Calculated properties

PBEsol run on ordered Sc0.25In0.25Al0.5N [R-3m] finished: volume = 10.1 Å³ per atom
SevenNet-0 (machine-learned potential) run on InTiPt6 [P4/mmm] finished: volume = 16.1 Å³ per atom
LDA run on SrMgSn [Pnma] finished: volume = 27.6 Å³ per atom [observed: volume 29.35 Å³/atom (diffraction)]
r2SCAN run on Ca2Pt3Ag [R-3m] finished: volume = 19.2 Å³ per atom
HISS+SOC run on La6LuScO2 [Fm-3m] finished: volume = 27.7 Å³ per atom
HSE06 run on AlScIrPt [F-43m] finished: volume = 15.4 Å³ per atom
TM run on Cs2RbAlF6 [Fm-3m] finished: volume = 18.0 Å³ per atom
LAK run on ordered In0.25Al0.75P0.5Sb0.5 [P-4m2] finished: volume = 26.9 Å³ per atom
PBEsol run on SrMgCuGa [R3m] finished: volume = 23.7 Å³ per atom
PBEsol+SOC run on ZrAu [P4/mmm] finished: volume = 18.9 Å³ per atom
Stillinger-Weber (force field) run on ordered Hg0.8Zn0.2S [I-4m2], +1% strain applied along the [100] axis finished: volume = 24.0 Å³ per atom
rev-vdW-DF2 run on FeBe3 [P4/mmm], -0.8% uniaxial strain along [110] (remark: not the ground state) finished: volume = 8.3 Å³ per atom
r2SCAN+D3(BJ) run on Cu2TeBr6 [R-3], +1.2% strain applied along the [1-100] axis finished: volume = 28.1 Å³ per atom
SevenNet-l3i5 (machine-learned potential) run on BeHgCd2S4 [R3m] finished: volume = 23.4 Å³ per atom
PBEsol run on Cs2TaOCl5 [I4mm] finished: volume = 29.3 Å³ per atom
PBEsol run on In5NP3As [Imm2], -3% strain applied along the [100] axis finished: volume = 23.3 Å³ per atom